Computed values

A (001)-oriented surface of IrPd$_{2}$NiGe$_{2}$ (space group P$\bar{4}$m2, no. 115) (12.7 Å film) was studied in DFT (r2SCAN), where its calculated band-gap energy equals 0.00 eV. Within HSE06@PBE, ordered Cd$_{0.5}$Zn$_{0.5}$Se (space group R3m, no. 160) is found to have a calculated band-gap energy of 1.70 eV. When Cd0.5Zn0.5Se (alloy, F-43m) is measured, the band gap is 2.1 eV (experimental value quoted from Adachi's 2009 compilation).